| Formula | Symmetry | Case | Theory | Result | experiment |
|---|---|---|---|---|---|
| B2 AlPd | - | -1.6% [110] uniaxial strain | PBEsol | electronic density of states near the Fermi level (within about 0.2 eV) 0.315 states/eV per atom; strain energy 1.267 meV atom⁻¹; uniaxial stress σ (positive in tension) -2.127 GPa | - |
| MgZn7O8 | C2/m | +1% biaxial strain in the (001) plane, other dimensions held | PBEsol | nearest-neighbor distance averaged over all atoms 2.130 angstrom; minimum distance from Mg to its nearest neighbors 2.123 angstrom; distance from Mg to its farthest first-shell neighbor 2.129 angstrom | - |
| PtCu2Al | R-3m | - | PET-OMat-S (machine-learned potential) | shear modulus (VRH average) 57.77 GPa; VRH-averaged elastic modulus E 154.1 GPa; elastic constant C11 235.0 GPa; elastic constant C12 118.5 GPa; elastic constant C13 100.7 GPa; elastic constant C33 277.5 GPa | - |
| Ni2AuAg | C2/m | spins alternating (010) planes | PBE | V/N 14 Å3/atom | - |
| TaV2WSi4 | Pmmm, no. 47 | under 4 GPa pressure | PBEsol | V/N 13 Å3/atom | - |
| 2H-WS2 | P63/mmc | - | LDA | softest optical mode frequency at q = 0 (negative if unstable) 28.57 cm-1 | - |
| W2SO9 | Cmmm, no. 65 | under 6 GPa pressure | SevenNet-l3i5 (machine-learned potential) | V/N 13 Å3/atom | - |
| PrYAl4 | F-43m, no. 216 | (001) biaxial strain, ε = -1% | MACE-MPA-0 (machine-learned potential) | V/N 21 Å3/atom | - |
| La2NiZnAs4 | P-4m2, no. 115 | under 4 GPa pressure | PBEsol | electronic density of states near the Fermi level (within about 0.2 eV) 0.280 states/eV per atom | - |
| WZ InP | - | - | GFN1-xTB (tight binding) | V/N 27 Å3/atom | InP (F-43m): volume 25.27 Å³/atom (diffraction) |
| VW3 | Cmmm, no. 65 | - | PBE | electronic density of states near the Fermi level (within about 0.2 eV) 0.487 states/eV per atom | - |
| Zr2NTe | Pmm2, no. 25 | - | LDA | V/N 17 Å3/atom | - |